Simulation summary

* RhAsO [Pca21]: HSE06 hybrid DFT calculated VBM–CBM gap 2.22 eV
* yttrium monoselenide (YSe) [No. 194]: r2SCAN meta-GGA min(E_non-FM) − EFM -16.5 meV per magnetic atom
* hexagonal La2O2S [P-3m1], temperature: 300: Boltzmann equation in PET-MAD, on a structure that the potential relaxed and DFT didn't mean LTC at 300 K (phonon Boltzmann equation, machine-learned force field) 9.55 W/m·K, maximum directional lattice thermal conductivity κ_lat at T = 300 K (BTE with MLIP force constants) 10.20 W/m·K, κL along the lowest-κ direction at 300 K (MLIP, BTE) 8.24 W/m·K, max-to-min anisotropy ratio of the phonon thermal conductivity at 300 K from BTE calculations with a machine-learned force field 1.24, mean lattice contribution to the thermal conductivity at 300 K with all elements monoisotopic (Boltzmann equation, machine-learnt potential) 9.57 W/m·K, average fractional linewidth Γ/ω at T = 300 K from the phonon BTE with an ML potential 1.8 %; vs measured: thermal conductivity 0.05 W/(cm K) (hexagonal, single crystal)
* Li2IrPt [No. 44], wavelength: 633, thickness: 10: r2SCAN, for the best-conducting or the mean polarisation lowest plasmon excitation energy (polarization-averaged or polarized along the best-conducting direction) 13.18 eV
* Tl2InTaTe4 [I-42m]: r2SCAN+rVV10 (remark: without LO-TO splitting) highest optical phonon frequency at Γ 224 cm-1
* PaO2(IO3) [Pmn21]: r2SCAN meta-GGA calculated VBM–CBM gap 3.21 eV
* CuZn4PS3 [No. 156]: HSE06 hybrid DFT cell volume per atom 19.0 Å^3/atom
* BaAuIn3 [I4mm]: r2SCAN meta-GGA ρel-ph (T = 300 K, lowest-resistivity direction) 15.73 micro-ohm cm, electrical resistivity anisotropy ratio (max/min) 1.44, electrical resistivity due to phonon scattering at 77 K, calculated with Ziman's formula and the r2SCAN functional 3.81 micro-ohm cm, phonon-limited (1/ρ)(dρ/dT) at T = 300 K from r2SCAN 0.342 % per K, electron transport lifetime τtr at 300 K (Drude model, r2SCAN) 10.2 fs, intraband plasma energy at the r2SCAN level 5.25 eV
* tetragonal lead tellurite: r2SCAN meta-GGA enthalpy of formation -1.22 eV per atom
* LiIO2F2 [No. 52]: r2SCAN meta-GGA net spin moment 0.00 Bohr magnetons per atom
* NiRhIr [No. 44]: DFT (PBEsol) cell volume per atom 12.7 Å^3/atom
* CsSrPSeS3 [No. 62]: r2SCAN+rVV10 enthalpy of formation -1.35 eV per atom
* Nb2Cd [No. 69]: DFT (PBE) calculated VBM–CBM gap 0.00 eV
* Na3N [P6/mmm]: r2SCAN meta-GGA cell volume per atom 19.9 Å^3/atom; vs measured: Na3N (Pm-3m): volume 26.37 Å³/atom (293 K, diffraction)
* MgHgO2 [No. 166]: HSE06 hybrid DFT calculated direct band gap 3.76 eV, ρ_calc 7.94 g/cm³, formation energy with respect to competing phases 16 meV atom⁻¹
* BaPt3Be2 [No. 191]: phonons alone in r2SCAN, at 300 K electron MFP at 300 K from r²SCAN 12.8 nm
* rubidium magnesium phosphate (RbMgPO4) [No. 33]: r2SCAN+rVV10 ρ_calc 3.13 g/cm³, formation energy with respect to competing phases -21 meV atom⁻¹, atomization energy per atom 5.26 eV per atom
* K3BAs2 [No. 15]: DD-r2SCANH with spin-orbit coupling smallest vertical gap relative to the band gap Eg, both from DD-r2SCANH 0.00 eV
* Cs3Tl4Ca2Cl11 [Imm2]: r2SCAN meta-GGA cell volume per atom 36.1 Å^3/atom
* CaMg5TlF [No. 129]: the learned potential PET-MAD, at its own relaxed structure and not DFT's MLIP-relaxed volume 21.93 Å^3/atom, MLFF-predicted E_form after MLFF relaxation -0.868 eV per atom, energy relative to competing phases from a machine-learning potential at its own optimized geometries 30 meV atom⁻¹
* Ra2SmTaO6 [No. 225]: r2SCAN meta-GGA ρ_calc 9.07 g/cm³, formation energy with respect to competing phases -74 meV atom⁻¹
* Mg4Ag3Bi [No. 123]: r2SCAN meta-GGA cell volume per atom 20.1 Å^3/atom
* TiSiTe [No. 129]: rev-vdW-DF2 ρ_calc 5.70 g/cm³, formation energy with respect to competing phases 3 meV atom⁻¹, D(EF) 0.31 per eV per atom
* half-Heusler HfNiSn [F-43m]: r2SCAN meta-GGA ion-clamped dielectric constant (r²SCAN) 18.32